DFT-PBE run on Co1 Mo1 Zn2 in P4/mmm finished: mean atomic volume = 14 Å^3/atom
MACE-MPA-0 (machine-learned potential) run on Mo1 N1 W1 in P2/m finished: mean atomic volume = 12 Å^3/atom
CHGNet 0.3.0 (machine-learned potential) run on Ni1 Pd1 Pt1 Ru3 in Pmm2 finished: mean atomic volume = 14 Å^3/atom
DFT-PBE run on As1 In1 finished: mean atomic volume = 30 Å^3/atom; vs experiment: volume = 27.79 Å³/atom (diffraction)
GFN1-xTB (tight binding) run on Bi4 Ge1 Te7 in P-3m1, (0001)-plane biaxial strain: -3% finished: mean atomic volume = 28 Å^3/atom
DFT-PBEsol run on Cu2InAlO4 in C2/m finished: mean atomic volume = 12 Å^3/atom
PET-OMat-S+D3(BJ) (machine-learned potential) run on Mg3 Se1 Te2 in P3m1 finished: mean atomic volume = 31 Å^3/atom
DFT (r2SCAN) run on ordered Sn0.25Ge0.75 in P3m1, (11-20)-plane biaxial strain: +1% finished: mean atomic volume = 26 Å^3/atom
MACE-MPA-0 (machine-learned potential) run on Al1 La2 O6 Sc1 in I4/m, -1% strain applied along the [100] axis finished: mean atomic volume = 12 Å^3/atom
MACE-MPA-0 (machine-learned potential) run on Cs2AgBiBr6 double perovskite finished: mean atomic volume = 38 Å^3/atom
PET-OMAD-S (machine-learned potential) run on As2 In3 P1 in P3m1 finished: mean atomic volume = 27 Å^3/atom
MACE-MPA-0 (machine-learned potential) run on CuCo3PtNi3 in P-4m2 finished: mean atomic volume = 12 Å^3/atom